Computed values

MnC2O6 (P21/c), spins ferromagnetic
functional: PBE+D3(BJ)
formation energy: -1.35 eV atom⁻¹

trigonal ordered PbZnS1.5Se0.5 (P3m1)
functional: DFT (r2SCAN)
hole effective mass (harmonic mean over directions): 0.739 m0

cubic TiNbCu4 (F-43m)
functional: vdW-DF-cx
remark: doubtful: it includes the strain energy of another functional's geometry
formation energy: 0.09 eV atom⁻¹

PbZnTe2, sheet
functional: AM05
lowest ω_opt(Γ) (< 0 if imaginary): 19.47 1/cm

α-Ti (P63/mmc), at 4 GPa
functional: DFT-PBEsol
unit-cell parameter a: 2.866 Å
unit cell dimension c: 4.531 Å
density: 4.934 g/cc
mean NN distance: 2.805 Å
minimum first-shell coordination distance d_min of Ti: 2.805 Å
longest Ti bond length in the first coordination shell: 2.866 Å
experiment: Ti (hexagonal, P63/mmc) at ambient pressure: density = 4.54 g/cm³; Ti (α, hcp, P63/mmc) at ambient pressure: a = 2.95, c = 4.683 Å

monoclinic CoNi2GeSi2 (Pm)
functional: PET-OMat-S (machine-learned potential)
B0: 167 GPa

tetragonal CdSc2Te4 (I-4)
functional: DFT (LDA)
volume: 33.5 Å³/atom

monoclinic ordered Ge0.5Si2.5N4 (Pm), biaxially strained by +1% in the (010) plane
functional: DFT (r2SCAN)
theoretical Eg (direct): 4.592 eV

VO2 (Fm-3m)
functional: DFT-PBE
B0: 259 GPa
experiment: VO2 (monoclinic M1, P21/c): bulk modulus = 194 GPa (single crystal, 300 K, single-crystal XRD equation of state)

orthorhombic PtCuAl4 (Cmmm)
functional: DFT (r2SCAN)
unit-cell parameter a: 5.711 Å
b-axis lattice constant: 8.383 Å
unit cell dimension c: 4.192 Å
density: 6.066 g/cc
mean NN distance: 2.524 Å
minimum first-shell coordination distance d_min of Pt: 2.536 Å

hexagonal tungsten disulfide
functional: rVV10
elastic modulus C33: 59.47 GPa
elastic modulus C44: 14.58 GPa
VRH Poisson's ratio: 0.234

monoclinic ordered PbS0.2Te0.8 (C2/m)
functional: MACE-MPA-0 (machine-learned potential)
Hill-averaged shear modulus GH: 20.83 GPa
isotropic Young's modulus in the Voigt–Reuss–Hill (VRH) scheme: 53.14 GPa
VRH Poisson's ratio: 0.275
aggregate compressional wave velocity VP: 2.940 km s⁻¹
transverse wave speed cT in a polycrystalline solid: 1.637 km s⁻¹
Debye temperature derived from elastic moduli: 168.0 K

hexagonal Cd2AsI (P-6m2)
functional: LAK
remark: doubtful: it includes the strain energy of another functional's geometry
formation energy: -0.29 eV atom⁻¹

NaNbO3 (Pm-3m)
functional: HSE06@PBE
theoretical Eg (direct): 4.310 eV
experiment: NaNbO3 (Pbcm): smallest direct gap = 4.45 eV (295 K, spectroscopic ellipsometry)

tetragonal Ti2AlCu (P4mm)
functional: AM05
density of states within about 0.2 eV of the Fermi energy: 0.772 states/eV per atom
mean Fermi velocity ⟨vF⟩: 2.565 10⁵ m/s

monoclinic ordered SnGe0.5Si1.5N4 (Pm), biaxially strained by +1.5% in the (001) plane
functional: HSE06@PBE
theoretical band-gap energy: 3.27 eV

Cd3Se2Te (I4/mmm)
functional: PET-OMat-S (machine-learned potential)
volume: 25.5 Å³/atom

rutile tin dioxide (P42/mnm), biaxially strained by +2% in the (001) plane
functional: DFT-PBEsol
E_strain: 7.885 meV atom⁻¹
average of the two in-plane principal stresses (tension taken as positive): 5.343 GPa

Hf2TiSe6 (P-3m1), +2.4% biaxial strain in the (11-20) plane, other dimensions held
functional: PBE+D3(BJ)
mean NN distance: 2.635 Å
minimum first-shell coordination distance d_min of Se: 2.585 Å
longest Se bond length in the first coordination shell: 2.675 Å

monoclinic CaHfNi4Si4 (C2/m), +2% [100] uniaxial strain, lateral dimensions fixed
functional: DFT-PBEsol
mean NN distance: 2.389 Å
minimum first-shell coordination distance d_min of Ni: 2.233 Å
longest Ni bond length in the first coordination shell: 2.337 Å

monoclinic ordered Mg0.5Zn0.5O (Cm), biaxially strained by -1.5% in the (001) plane
functional: DFT (LDA)
volume: 11.4 Å³/atom

rhombohedral SnSi5C6 (R3), uniaxial [1-100] strain of -0.75%
functional: DFT-PBE
⟨ε⊥⟩: 0.116 %

wurtzite zinc telluride (P63mc)
functional: DFT (LDA)
theoretical band-gap energy: 1.32 eV
experiment: ZnTe (P63mc): band gap = 2.3 eV (nanostructure, micro-photoluminescence of single nanowires at room temperature)

hexagonal TaSi (P63/mmc)
functional: DFT (LDA)
remark: without LO-TO splitting
highest-frequency Γ mode without LO–TO splitting: 471 1/cm